Simulation summary

Within DFT (LDA), TiFe₂Co₂Au (Imm2, #44) ((001) plane strained biaxially by +2%, remaining dimensions unchanged) (remark: doubtful) is found to have a net magnetic moment μ of 1.08 Bohr magnetons per atom.

Within MS-B86bl, HfZrMoCo (P4mm, #99) (with the lattice vectors of HfZrMoRh) is found to have a net magnetic moment μ of 0.12 Bohr magnetons per atom.

Ca₃Mn₂O₅ (Immm, #71) was studied in DFT-HSE06, where its net magnetic moment μ equals 0.68 Bohr magnetons per atom.

FeSi₂ (Fmmm, #69) was studied in PBEsol+SOC, where its net magnetic moment μ equals 0.00 Bohr magnetons per atom.

Within DFT-HSE06, Hf2VPt (Fm-3m) is found to have a net magnetic moment μ of 0.35 Bohr magnetons per atom.

Within SOGGA, Ce₂O₂Se (P3̄m1, #164) is found to have a net magnetic moment μ of 0.40 Bohr magnetons per atom.

TmSc₂O₄I (P4/mmm, #123) was studied in DFT-r2SCAN, where its net magnetic moment μ equals 0.25 Bohr magnetons per atom.

Within DFT (LDA), MgVO₃ (Cmcm, #63) is found to have a net magnetic moment μ of 0.20 Bohr magnetons per atom.

Within DFT (LDA), Rb2MoI4Br2 (I4/mmm) is found to have a net magnetic moment μ of 0.22 Bohr magnetons per atom.

Within DFT-r2SCAN, paramontroseite VO2 (Pnma) (+2% biaxial strain in the (001) plane, other dimensions held) is found to have a net magnetic moment μ of 0.33 Bohr magnetons per atom.

CoPdCu₂In (P3m1, #156) was studied in SCAN (remark: not the ground state), where its net magnetic moment μ equals 0.37 Bohr magnetons per atom.

Ta6VCr2Co3 (Immm) was studied in r²SCAN+rVV10 (remark: doubtful), where its net magnetic moment μ equals 0.20 Bohr magnetons per atom.

Mn2CoMoO6 (R3) was studied in DFT-PBEsol, where its net magnetic moment μ equals 0.50 Bohr magnetons per atom.

Within DFT (LDA), K₂BaMnBr₆ (P3̄m1, #164) is found to have a net magnetic moment μ of 0.50 Bohr magnetons per atom.

Within HSE03, NbCo₂Ti (Fm3̄m, #225) is found to have a net magnetic moment μ of 0.78 Bohr magnetons per atom.

Within SCAN+rVV10, cubic perovskite SrFeO₃ (Pm3̄m, #221) is found to have a net magnetic moment μ of 0.77 Bohr magnetons per atom. Experimentally, SrFeO3 (Pm-3m) has a saturation moment per atom of 0.7 μB (in a saturating field, 4 K, pulsed-field magnetization along [111]).

Na₂RuCl₆ (R3̄, #148) (with the lattice vectors of Na₂RuBr₆) was studied in r²SCAN+rVV10, where its net magnetic moment μ equals 0.22 Bohr magnetons per atom.

Mn₂RhGe (P4/mmm, #123) was studied in r²SCAN+SOC, where its net magnetic moment μ equals 1.90 Bohr magnetons per atom.

Co4Ni (Immm) (-1.2% biaxial strain in the (100) plane) was studied in DFT-PBEsol, where its net magnetic moment μ equals 1.41 Bohr magnetons per atom.

Within PBEsol+U, GdYIr₃Ga (R3m, #160) (at 4 GPa) is found to have a net magnetic moment μ of 1.19 Bohr magnetons per atom.

MnRh₂Si (Fm3̄m, #225) was studied in DFT-r2SCAN, where its net magnetic moment μ equals 1.25 Bohr magnetons per atom.

Within DFT-r2SCAN, Mo₃Ge₂Sn (P3m1, #156) is found to have a net magnetic moment μ of 0.35 Bohr magnetons per atom.

La₂GaNiO₆ (R3̄, #148) was studied in HISS, where its net magnetic moment μ equals 0.10 Bohr magnetons per atom.

Within DFT-PBEsol, NiPt (C2/m, #12) is found to have a net magnetic moment μ of 0.50 Bohr magnetons per atom. Experimentally, NiPt (disordered, Fm-3m) has a saturation moment per atom of 0.25 μB (disordered, vibrating sample magnetometer).